At the DFT-LDA level, Nb3SnS5Se3 [P3m1] (at 2 GPa) shows a calculated energy band gap of 0.00 eV.
According to GLLB-SC, β-iron disilicide ((010)-plane biaxial strain: -3%) has a hole eff. mass (directional harmonic avg.) of 0.276 m₀. When unstrained FeSi2 (Cmce) is measured, the hole mass is 0.9 m_e (multi-band fit to Udono's measured conductivity).
According to r²SCAN, Hf$_{3}$NbO$_{8}$ [P$\bar{4}$m2, No. 115] ((001)-plane biaxial strain: -0.75%) has a cell volume per atom of 10.7 Å³ per atom.
According to r²SCAN, Pb$_{2}$CSn [Ama2, No. 40] ((001)-plane biaxial strain: +1.5%) has a lattice constant a of 3.737 Å, a b lattice parameter of 10.86 Å, a unit cell dimension c of 10.61 Å, a ρ of 8.414 g cm⁻³, a ⟨d$_{NN}$⟩ of 2.228 Å and a minimum distance from Sn to its nearest neighbors of 2.144 Å.
According to GGA-PBEsol, Zr3NbN [Pm-3m] has a ν (Hill average) of 0.280, a polycrystalline longitudinal elastic wave velocity v$_{l}$ of 6.190 km s⁻¹, a polycrystalline transverse sound velocity of 3.421 km s⁻¹ and a Debye temperature from elastic wave velocities of 435.7 K.
According to HSE, Na2AlH5 [P4/mmm] (remark: doubtful: it includes the strain energy of another functional's geometry) has a ΔH$_{f}$ of -0.17 eV/atom.
According to GGA-PBEsol, BaSrRu$_{2}$O$_{6}$ [Imm2, No. 44] (uniaxial strain ε = +1.5% along [001]) has a cell volume per atom of 12.4 Å³ per atom.
At the SCAN+rVV10 level, Ga$_{3}$N$_{2}$P [Cmc2$_{1}$, No. 36] shows a conduction-band effective mass of 0.16 m₀.
According to GGA-PBEsol, Sc$_{3}$Fe$_{2}$RuSi$_{3}$ [Amm2, No. 38] ((001)-plane biaxial strain: -3.6%, cell clamped out of plane) has a net magnetization of 0.04 μ_B/atom.
According to SevenNet-l3i5+D3(BJ) (machine-learned potential), carbon dioxide-III [Cmce, No. 64] (pressure: 6 GPa) has a cell volume per atom of 9.5 Å³ per atom. In the lab, CO2 (Pa-3) at ambient pressure shows a volume of 14.82 Å³/atom (150 K, diffraction).
At the DFT-LDA level, CrTi$_{2}$Te$_{4}$ [C2/m, No. 12] (up-up-down spin configuration) shows a net magnetization of 0.13 μ_B/atom.
According to MS0, Hf$_{6}$Co$_{4}$Cu$_{5}$Au [Amm2, No. 38] (uniaxial strain ε = -1.6% along [001]) has a density of electronic states g(E) within roughly 0.4 eV on either side of the Fermi level of 0.721 states/eV per atom.
According to r2SCAN+rVV10, manganese disulfide [P6$_{3}$mc, No. 186] ((0001)-plane biaxial strain: -1.2%) has a net magnetization of 1.00 μ_B/atom.
According to HSE06+D3(BJ), C$_{2}$CuN$_{2}$Se$_{2}$ [C2/m, No. 12] (remark: doubtful) has a calculated energy band gap of 0.28 eV.
According to r²SCAN, MoNi$_{3}$ [Pm$\bar{3}$n, No. 223] has a ΔH$_{f}$ of 0.00 eV/atom.
At the r²SCAN level, Ge3SeTe2 [Pmmn] (+1% biaxial strain in the (100) plane) shows a calculated minimum vertical band gap of 0.548 eV.